At the r2SCAN shifted to the HSE06 gap level, hexagonal Ba₅In₂Al₂IrO₁₃Cl in P6₃/mmc, hexagonal shows a computed energy difference ΔE (absorption onset minus band gap) of 0.09 eV, a photon energy at which the direct absorption coefficient reaches 10 μm⁻¹ of 3.01 eV, an α_direct at λ = 589 nm of 0.00 per μm and a maximum theoretical PV efficiency for a 0.5-micrometer-thick absorber (direct absorption only) of 16.5 %.
At the r2SCAN shifted to the HSE06 gap level, Sr4Zr4O11 in P1 shows an index of refraction at 40° to the a-axis for a wavelength of 589 nm of 1.62, a n at 589 nm along the indicatrix axis 9° from the crystallographic c axis of 1.98 and a refractive index at 589 nm in a direction 41° from the b axis of 2.31.
At the r2SCAN+U level, trigonal CoPtRuO₆ in P3̄1c, trigonal shows an average atomic basin volume of cobalt from Bader analysis of 9.0 Å^3, an average atomic basin volume of platinum from Bader analysis of 11.8 Å^3, an average atomic basin volume of ruthenium from Bader analysis of 9.7 Å^3 and an average atomic basin volume of oxygen from Bader analysis of 10.9 Å^3.
According to r2SCAN+rVV10, rhombohedral Rb₄HgPu₃S₈ in R3̄m, rhombohedral has an on-site magnetic moment m_Pu of 4.51 Bohr magnetons.
At the r2SCAN+U level, monoclinic EuNiF₅ in C2/c, monoclinic shows a ΔE to next VB (same spin) of 0.00 eV.
At the DFT (r2SCAN) level, orthorhombic CaCu₅Ga₂ in Immm, orthorhombic shows a Cu 3d PDOS per atom integrated over occupied states of 9.8, an occupied Cu 3d band centre relative to EF of -3.12 eV, a Ga 4s PDOS per atom integrated over occupied states of 1.5, an occupied Ga 4s band centre relative to EF of -6.50 eV, a Ga 4p PDOS per atom integrated over occupied states of 2.8 and an occupied Ga 4p band centre relative to EF of -2.84 eV.
At the DFT (r2SCAN) level, orthorhombic DyNiAl₄ in Cmcm, orthorhombic shows a L* of 80, a CIE a* of -1, a b* (CIELAB color) of -1 and a C* (CIELAB color) of 1.
At the r2SCAN+U shifted to the HSE06 gap level, thortveitite-type Mn₂V₂O₇ shows a n(0) of 2.33, an optical permittivity ε_opt of 5.44, a refractive index n (λ = 589 nm) of 2.76, a Δn (long-wavelength limit) of 0.168, a birefringence value (Δn) at λ = 589 nm of 0.429 and a photon energy at which the direct absorption coefficient reaches 1 μm⁻¹ of 2.25 eV.
As measured, In2S3 (I41/amd) has a bulk modulus of 63 GPa (powder, high-pressure X-ray diffraction). According to DFT (r2SCAN), orthorhombic In₂S₃ in Fddd, orthorhombic has a bulk modulus K of 51 GPa.
According to DFT (r2SCAN), orthorhombic TiNiB in Cmcm, orthorhombic has a Ti 3d contribution to N(EF) in states per eV per Ti atom of 0.71, a Ni 3d contribution to N(EF) in states per eV per Ni atom of 0.69 and a B 2p contribution to N(EF) in states per eV per B atom of 0.15.
At the r2SCAN shifted to the HSE06 gap level, monoclinic CaZn₃O₄ in Cm, monoclinic shows an index of refraction at 12° to the a-axis for a wavelength of 589 nm of 1.95, a n at 589 nm along the indicatrix axis 40° from the crystallographic c axis of 1.97 and a refractive index at 589 nm for light polarized along b of 1.98.
According to DFT (r2SCAN), tetragonal Mg₃Ag₇In₂ in I4/mmm, tetragonal (remark: metallic, and in good metals electrons carry most of the heat) has a Pugh ratio (K/G) of 3.62, a vl of 3.75 km/s, a shear wave velocity of 1.68 km/s, a mean sound speed of 1.90 km/s, a θD of 214 K and a minimum lattice thermal conductivity κ_min of 0.57 W/mK.
According to r2SCAN+U, ZnNiTiO4 in Imma has a max. atomic-sphere spin moment ms of 1.68 Bohr magnetons and a min E(other magnetic orders) − min E(altermagnetic orders) of -11 meV per magnetic atom.
At the hybrid DFT (HSE06) level, rhombohedral CmZn₃As₃ in R3̄, rhombohedral shows a computed energy gap of 1.02 eV.
According to DFT (r2SCAN), tetragonal Hf₂TiCu in P4/mmm, tetragonal has a volume per atom of 18.2 Å^3/atom.
At the DFT (r2SCAN) level, monoclinic Na₂TiO₃ in C2/c, monoclinic shows a Ti quadrupolar coupling constant CQ (absolute value) of 17.9 MHz and a frequency of the uppermost Ti NQR line of 3.84 MHz.
At the DFT (r2SCAN) level, monoclinic Cu₂CdB₂O₆ in P2₁/c, monoclinic shows a Pugh ratio (K/G) of 2.52, a vl of 5.35 km/s, a shear wave velocity of 2.72 km/s, a mean sound speed of 3.05 km/s, a θD of 408 K and a minimum lattice thermal conductivity κ_min of 1.2 W/mK.
According to r2SCAN+rVV10, triclinic C₁₄H₁₈BrNO₃ in P1̄, triclinic has a N 2p PDOS per atom integrated over occupied states of 3.8, a mean energy of the filled nitrogen 2p states measured from the valence band edge of -5.36 eV, a Br 4p PDOS per atom integrated over occupied states of 5.1 and a mean energy of the filled bromine 4p states measured from the valence band edge of -3.05 eV.
At the r2SCAN+rVV10 level, triclinic Sc₂Te₅O₁₃ in P1̄, triclinic shows an electron band mass of 1.80 m_0.
At the DFT (r2SCAN) level, tetragonal V₂Ni₉Ga in P4/mmm, tetragonal shows a V 3d PDOS per atom integrated over occupied states of 3.9, an occupied V 3d band centre relative to EF of -3.03 eV, a Ni 3d PDOS per atom integrated over occupied states of 8.8, an occupied Ni 3d band centre relative to EF of -2.46 eV, a Ga 4s PDOS per atom integrated over occupied states of 1.3 and an occupied Ga 4s band centre relative to EF of -7.79 eV.
According to r2SCAN+rVV10, monoclinic C₁₂H₁₂N₆O₂ in P2₁/c, monoclinic has a formation energy of 0.00 eV/atom.
According to DFT (r2SCAN), MnNi4Pt in F-43m has an interband contribution to ε2 at 3 eV of 16 and an interband contribution to ε2 at 5 eV of 4.6.
According to hybrid DFT (HSE06), monoclinic La₆SnSe₅ in C2/m, monoclinic has a computed band-gap energy (incl. SOC) of 0.00 eV.
At the DFT (r2SCAN) level, orthorhombic TaNbFe in Ima2, orthorhombic shows an average Ta Bader charge of 0.49 e, an average Nb Bader charge of 0.61 e and an average Fe Bader charge of -1.10 e.